{"compound": "Nb8Mn", "space_group": "I4/mmm, #139", "method": "GFN1-xTB (tight binding)", "volume [Å³ per atom]": 18.1}
{"compound": "SbCl3", "space_group": "Ama2", "method": "PET-OMat-S+D3(BJ) (machine-learned potential)", "volume [Å³ per atom]": 32.8}
{"compound": "RuPd3Ir2Si3", "space_group": "Cm, #8", "method": "PET-OMat-S (machine-learned potential)", "volume [Å³ per atom]": 14.4}
{"compound": "CuZn2P2O8", "space_group": "P-1, #2", "system": "-1.2% biaxial strain in the (100) plane", "method": "MACE-MPA-0 (machine-learned potential)", "volume [Å³ per atom]": 11.5}
{"compound": "C6H8Br4Hg2N2", "space_group": "P-1, #2", "method": "HSE06+D3(BJ)", "volume [Å³ per atom]": 15.2, "experiment": "volume = 15.39 Å³/atom (100 K, diffraction)"}
{"compound": "L12 PdCu3", "method": "MEAM (force field)", "volume [Å³ per atom]": 12.0, "experiment": "volume = 12.56 Å³/atom (diffraction)"}
{"compound": "Nb2Mn", "space_group": "I4/mmm, #139", "method": "DFT (PBEsol)", "volume [Å³ per atom]": 15.2}
{"compound": "PtPd2Au", "space_group": "P4/mmm, #123", "system": "+2% biaxial strain in the (001) plane", "method": "HSE06 hybrid DFT", "volume [Å³ per atom]": 15.7}
{"compound": "MoPd4Ni3", "space_group": "I4/mmm, #139", "system": "at 6 GPa", "method": "PET-OMat-S (machine-learned potential)", "volume [Å³ per atom]": 13.2}
{"compound": "Pd8SeS", "space_group": "P-4, #81", "system": "-1.6% uniaxial strain along [100]", "method": "r2SCAN meta-GGA", "volume [Å³ per atom]": 15.3}
{"compound": "BaLa5Te8", "space_group": "I-4", "method": "r2SCAN meta-GGA", "volume [Å³ per atom]": 33.8}
{"compound": "Mn2C", "space_group": "P6_3/mmc, #194", "method": "TM", "volume [Å³ per atom]": 8.7}